Within PBEsol, Hf3Rh4Ni (space group P4/mmm) (remark: doubtful: the average over energy may be far from the value at the Fermi level itself, and can even change the other way) is found to have a density of states within about 0.2 eV of the Fermi level of 0.414 states/eV per atom.
HfTaNb (space group P3m1) was studied in MS1, where its energy of formation equals 0.05 eV/atom.
Cs5AuO2Te (space group P4/mmm) was studied in r2SCAN, where its energy of formation equals -1.20 eV/atom.
La3Cu2Sn4 (space group C2/m) was studied in PBEsol, where its density of states within about 0.2 eV of the Fermi level equals 0.426 states/eV per atom, its shear modulus (Hill average) equals 40.91 GPa, its Young's modulus (Hill average) equals 102.6 GPa, its Poisson's ratio (Hill average) equals 0.254, its longitudinal speed of sound in a polycrystal equals 4.112 km/s and its transverse speed of sound in a polycrystal equals 2.361 km/s.
H-type lanthanum disilicate (uniaxial strain ε = +1.5% along [010]) was studied in r2SCAN (remark: without LO-TO splitting), where its top optical phonon equals 1027 cm-1.
Within r2SCAN, Nb5V2 (space group R-3m) is found to have a lattice constant a of 4.568 Å, a lattice constant c of 19.41 Å, a density of 8.048 g/cm³ and a mean distance to the nearest neighbour of 2.700 Å.
Within PET-OMat-S (machine-learned potential), W2Mn4GeSi (space group P4/mmm) is found to have an elastic constant C44 of 88.40 GPa, a Poisson's ratio (Hill average) of 0.319, a longitudinal speed of sound in a polycrystal of 5.906 km/s, a transverse speed of sound in a polycrystal of 3.045 km/s and an elastic Debye temperature of 436.6 K.
rubidium lead iodide (space group R-3c) was studied in r2SCAN-L, where its calculated band gap equals 2.18 eV.
Within HSE06, PbCd2SnTe4 (space group Pmmm) is found to have a density of states within about 0.2 eV of the Fermi level of 0.130 states/eV per atom.
Within LDA, C10H4Cl2N2S (space group P-1) (at 1.5 GPa) (remark: doubtful) is found to have a hole mass (harmonic mean over directions) of 1.434 m_e.
Within HSE06+D3, C6FI2N3O6 (space group C2) (under 2 GPa pressure) is found to have a volume of 14.6 Å³/atom.
Within HSE06, Ca3GeO (space group Imma) is found to have a lattice constant a of 6.666 Å, a lattice constant b of 9.429 Å, a lattice constant c of 6.687 Å, a density of 3.301 g/cm³, a mean distance to the nearest neighbour of 2.516 Å and a shortest distance from Ca to its first shell of neighbours of 2.366 Å. Measurements on it find a = 6.69, b = 9.45, c = 6.69 Å (powder X-ray diffraction, on the paper's own axes).
Ir4B (space group R-3m) was studied in WC, where its density of states within about 0.2 eV of the Fermi level equals 0.932 states/eV per atom.
Ga4BP5 (space group I-4m2) was studied in PBEsol, where its hole mass (harmonic mean over directions) equals 0.228 m_e, its shear modulus (Hill average) equals 60.78 GPa, its Young's modulus (Hill average) equals 150.5 GPa, its elastic constant C11 equals 182.6 GPa and its elastic constant C12 equals 35.32 GPa.
Co3AgAl4 (space group Im-3m) was studied in WC, where its density of states within about 0.2 eV of the Fermi level equals 0.508 states/eV per atom, its spin polarisation near the Fermi level equals 21.16 % and its largest spin moment on one atom equals 0.387 μB.
Within PBEsol, BaCaMo2O8 (space group I-4) is found to have a static permittivity of 12.4.
Cu3AgAl4O8 (space group R-3m) was studied in PBEsol, where its energy of formation equals -2.08 eV/atom.
HfVBr6 (space group P-31m) (spins 120° spiral) was studied in HSE06+D3(BJ), where its net moment equals 0.00 μB/atom.
C5H4N2O3S2 (space group P-1) (at 1.5 GPa) was studied in HSE06+D3(BJ), where its calculated smallest direct gap equals 3.188 eV.
Ag2GeSSe2 (space group Cmc21) was studied in LDA (remark: doubtful: it includes the strain energy of another functional's geometry), where its energy of formation equals -0.12 eV/atom.
Ru5InAl4 (space group P4/mmm) (on the lattice of Fe5InAl4) was studied in PBEsol, where its mean distance to the nearest neighbour equals 2.520 Å and its mean distance from the Ru site to its first shell of neighbours equals 2.607 Å.
Within PET-OMAD-S (machine-learned potential), ordered Cs0.75Na0.25Te (space group Immm) (uniaxial strain ε = +1.6% along [001]) is found to have an energy relative to the unstrained cell of 0.873 meV/atom and a uniaxial stress, positive in tension of 0.370 GPa.
MgZnO2 (space group P3m1) was studied in rigid-ion Morse (force field), where its volume equals 11.8 Å³/atom.
Within r2SCAN, BeCu2PbSe4 (space group Ama2) is found to have an energy of formation of -0.40 eV/atom.
ZrSn3Se8 (space group P-3m1) was studied in LDA (remark: doubtful: the gap is so narrow that the bands may be crossed or inverted), where its calculated band gap equals 0.07 eV.
Within SevenNet-l3i5 (machine-learned potential), ScAl6BSb8 (space group P3m1) is found to have a volume of 29.2 Å³/atom.
NaMg2AlSe4 (space group I-42m) was studied in HSE06, where its calculated band gap equals 3.54 eV.
Sn4Ta4TeSe3 (space group I4mm) (+1% biaxial strain in the (001) plane) was studied in rev-vdW-DF2, where its calculated band gap equals 0.00 eV.
Within GW (G₀W₀@HSE06), Zn2Sb2O7 (space group C2/m) is found to have a calculated smallest direct gap of 4.545 eV.
Within MACE-MPA-0 (machine-learned potential), TiCoNi4Al8 (space group P2/m) is found to have an energy of formation of -0.53 eV/atom.
Within r2SCAN+D3(BJ), C5H4Br2OS2 (space group C2/c) (under 4 GPa pressure) is found to have a volume of 12.4 Å³/atom. Experimentally, C5H4Br2OS2 (C2/c) at ambient pressure has a volume of 15.00 Å³/atom (100 K, diffraction).
Within vdW-DF2, C46H26Br6N8O12 (space group P-1) (at 1 GPa) (remark: doubtful) is found to have a hole mass (harmonic mean over directions) of 6.055 m_e.